| Crystal | Symmetry | Case | Method | Remark | Volume [Å³/atom] | experimental value |
|---|---|---|---|---|---|---|
| TaCu | R-3m, rhombohedral | +0.75% isotropic strain within the (0001) plane | PET-MAD-S 1.6 (machine-learned potential) | - | 15 | - |
| TiCo2Al | P4/mmm | - | PBEsol | - | 12 | - |
| WMoN2 | P-3m1, trigonal | +3% isotropic strain within the (11-20) plane | r2SCAN | - | 10 | - |
| Ru5Rh | P-3m1, trigonal | -2.4% isotropic strain within the (0001) plane | PET-OMat-S (machine-learned potential) | - | 13 | - |
| D019 Ti3Ga | - | -0.75% [11-20] uniaxial strain | PET-MAD-S 1.6+D3(BJ) (machine-learned potential) | - | 16 | unstrained Ti3Ga (P63/mmc): volume = 16.54 Å³/atom (diffraction) |
| VSnS2Se2 | P3m1, trigonal | - | PBE+D3(BJ) | - | 21 | - |
| SnGe2Te3 | P-3m1, trigonal | -2% isotropic strain within the (0001) plane | PBEsol | - | 27 | - |
| zinc-blende InP | F-43m | - | PBE | - | 27 | volume = 25.03 Å³/atom (diffraction) |
| Zr2TiO6 | P-3m1, trigonal | - | MACE-MPA-0 (machine-learned potential) | - | 11 | - |
| PdAs | Cmc2_1, orthorhombic | - | vdW-DF2 | - | 20 | - |
| TaO2F | P42/mmc | +1.5% biaxial strain in the (001) plane | PET-OMat-S (machine-learned potential) | - | 16 | - |
| MgIn2TiO6 | P4/mmm | - | MACE-MPA-0 (machine-learned potential) | - | 12 | - |
| Al3B5C | Amm2, orthorhombic | -3% isotropic strain within the (001) plane | PET-OMAD-S (machine-learned potential) | - | 8 | - |
| HfZrN2 | P-6m2, hexagonal | -3% isotropic strain within the (0001) plane | PET-OMAD-S (machine-learned potential) | - | 11 | - |
| beta-MnO2 | P42/mnm | - | PBE+D3(BJ) | not the ground state | 9 | volume = 9.25 Å³/atom (diffraction) |
| K3NbO8 | I-42m | -1% biaxial strain in the (110) plane | PET-OMAD-S (machine-learned potential) | - | 15 | - |
| In2AlP3 | I-4m2, tetragonal | - | PBE | - | 24 | - |
| 3R-copper(I) gallium oxide | - | - | SCAN | - | 11 | volume = 11.32 Å³/atom (diffraction) |
| TiNbAlC | P6_3mc, hexagonal | - | r2SCAN | - | 14 | - |
| Y2NBr3 | Ibam, orthorhombic | at a pressure of 3 GPa | r2SCAN | - | 23 | - |
| Cr3Si-type Mo3Pt | - | -0.8% [111] uniaxial strain | EAM (force field) | - | 16 | unstrained Mo3Pt (Pm-3n): volume = 15.50 Å³/atom (diffraction) |
| α-magnesium dihydride | - | at a pressure of 8 GPa | PBE | - | 9 | MgH2 (P42/mnm) at ambient pressure: volume = 10.27 Å³/atom (diffraction) |
| Sn | Ia-3 | -2% uniaxial strain along [001] | GFN1-xTB (tight binding) | - | 30 | unstrained Sn (I41/amd): volume = 27.06 Å³/atom (298 K, diffraction) |
| In2SeS | R3m, rhombohedral | - | PET-OMAD-S+D3(BJ) (machine-learned potential) | - | 26 | - |
| Ga3Al4P7 | R3m, rhombohedral | R3m site ordering, fraction of unlike pairs = 14% | MACE-MPA-0 (machine-learned potential) | - | 21 | - |
| tetragonal LaOBiS2 | - | - | PBE+D3(BJ) | - | 22 | - |
| PbO-type ferrous telluride | - | - | rVV10 | doubtful: the cells may be in different spin or electronic states, so their differences needn't come from the stated change | 22 | FeTe (P63/mmc): volume = 17.67 Å³/atom (diffraction) |
| Na2PbGeO4 | P-3m1, trigonal | at a pressure of 4 GPa | LDA | - | 15 | - |
| ZrCl4 (zirconium chloride) | P2/c, monoclinic | - | PET-MAD-S 1.6+D3(BJ) (machine-learned potential) | - | 27 | volume = 27.82 Å³/atom (diffraction) |
| ScNi2Si2 | I4/mmm, tetragonal | - | PBE | - | 14 | - |
| Ni2Ge (dinickel germanide) | P6_3/mmc, hexagonal | at a pressure of 9 GPa | SevenNet-0 (machine-learned potential) | - | 11 | - |
| Al3Ni2 | R-3m, rhombohedral | -1% [0001] uniaxial strain | PET-OMat-S (machine-learned potential) | - | 14 | - |